Simulation summary

Within r2SCAN+rVV10, orthorhombic sodium bismuth disulfide (space group Fdd2, orthorhombic) is found to have a calculated least direct gap of 1.46 eV. As measured, NaBiS2 (alloy, Fm-3m) has a band gap of 1.4 eV (nanostructure, optical absorption). tetragonal KMgP (space group P4/nmm, tetragonal) was studied in HSE06 with spin-orbit coupling, where its calculated band gap equals 2.48 eV. orthorhombic Sr5Cr2O7 (space group Immm, orthorhombic) was studied in r2SCAN, where its volume equals 15.2 Å³/atom. trigonal KSc3Zr2N6 (space group P-3m1, trigonal) (face: (0 1 4)) was studied in r2SCAN, with faces that a learned potential relaxed and DFT didn't, where its formation energy of a 5 nm particle, from slabs that a learned potential relaxed and DFT didn't equals -1.711 eV per atom. the tetragonal Ni6SnSb(102) surface (space group P4/mmm, tetragonal) (no spin) was studied in r2SCAN, where its surface energy equals 1.48 J/m2. rhombohedral LaCuTe2 (space group R-3m, rhombohedral) was studied in r2SCAN+rVV10, where its density equals 4.72 g/cm³, its energy above competing phases equals 325 meV/atom and its cohesive energy equals 4.23 eV/atom. Within r2SCAN, the v_{O}⁰ defect in pyrochlore Tl2Ru2O7 is found to have a change of the net moment by a vacancy of 0.01 μB. the tetragonal ScMg2Ni(001) surface (space group P4mm, tetragonal) (slab: large) was studied in RPBE, where its adsorption energy of H by RPBE equals -0.14 eV, its adsorption energy of CO by RPBE equals -0.70 eV and its adsorption energy of H less that of CO by RPBE equals 0.57 eV. orthorhombic Ba3GeO (space group Pnma, orthorhombic) was studied in PBEsol, where its density equals 5.58 g/cm³ and its energy above competing phases equals -30 meV/atom. Within band alignment in G0W0 (on r2SCAN's bands), the tetragonal Ba2(PO4)I(112) surface (space group I4/mcm, tetragonal) (remark: the crystal distorts in a learned potential) is found to have an ionisation energy by G0W0 at the most stable face of 7.77 eV and an electron affinity by G0W0 at the most stable face of 2.10 eV. The (11-20) surface of ScCuBe3Zn (space group P-6m2) was studied in r2SCAN, where its surface energy equals 1.94 J/m2. Within r2SCAN+rVV10, tetragonal copper aluminium ditelluride (space group P-4m2, tetragonal) is found to have a bulk modulus of 59 GPa. Bi4GeS7 (space group P21/m) was studied in vdW-DF-cx, where its volume equals 24.1 Å³/atom. the monoclinic Mg4MnTaN6(10-1) surface (space group C2, monoclinic) was studied in r2SCAN, where its surface energy equals 1.14 J/m2. Within r2SCAN, the (0001) surface of Zn8I2O15 (space group P-31m) is found to have an ionization potential of 7.63 eV. Within r2SCAN, rhombohedral Sr2Ni9B6 (space group R-3c, rhombohedral) is found to have a formation energy of -0.35 eV/atom. Within r2SCAN+D4, tellurite (tellurium(IV) oxide) is found to have a formation energy of -1.10 eV/atom. In experiments on it, the formation enthalpy is -323 kJ/mol (orthorhombic). triclinic Sn7Nb12O44 (space group P-1, triclinic) was studied in r2SCAN, where its energy above competing phases equals 26 meV/atom. Within r2SCAN, the triclinic Mg15HfBeSi15As24P8(-122) surface (space group P1, triclinic) is found to have a surface energy of 0.78 J/m2. Within r2SCAN+rVV10, orthorhombic RbKMgSiTe2Se2 (space group Cmm2, orthorhombic) is found to have a formation energy of -1.03 eV/atom. Within r2SCAN+D4, the triclinic C32H34BO4N(11-1) surface (space group P1, triclinic) is found to have a surface energy of 0.12 J/m2. Mg2V2O7 (space group P-3) was studied in G0W0 from r2SCAN, where its calculated band gap by G0W0 equals 3.82 eV. monoclinic MgAl2GeP4 (space group Pc, monoclinic) was studied in r2SCAN, where its density equals 2.68 g/cm³, its energy above competing phases equals 23 meV/atom and its cohesive energy equals 3.84 eV/atom. AlRuO4 (space group Cmmm) was studied in r2SCAN, where its shear modulus equals 117 GPa and its Young's modulus equals 299 GPa. beta′-diarsenic tritelluride (space group P2_1/m, monoclinic) was studied in r2SCAN+rVV10, where its magnetic moment equals 0.00 μB/atom. monoclinic Ba9La2S12 (space group C2/m, monoclinic) was studied in r2SCAN+rVV10, where its density equals 4.23 g/cm³, its energy above competing phases equals 51 meV/atom and its cohesive energy equals 5.26 eV/atom. Within r2SCAN+rVV10, the rhombohedral Cs6PdI4(11-20) surface (space group R-3c, rhombohedral) is found to have a surface energy of 0.15 J/m2. Within PBEsol, hexagonal Be3Ga2Si6O18 (space group P6/mcc, hexagonal) is found to have a bulk modulus of 173 GPa. K2CuBi (space group Cmcm) was studied in r2SCAN, where its bulk modulus equals 18 GPa. Within r2SCAN+rVV10, LiLu2CuSe4 (space group P2/m) is found to have a magnetic moment of 0.00 μB/atom. Within PBEsol, Dy2Os2Sn (space group C2/c) is found to have a density of 12.89 g/cm³, an energy above competing phases of 143 meV/atom and a states at Fermi level of 0.54 per eV per atom. Within r2SCAN, the (10-10) surface of Ag3O (space group P-31m) is found to have a surface energy of 0.86 J/m2.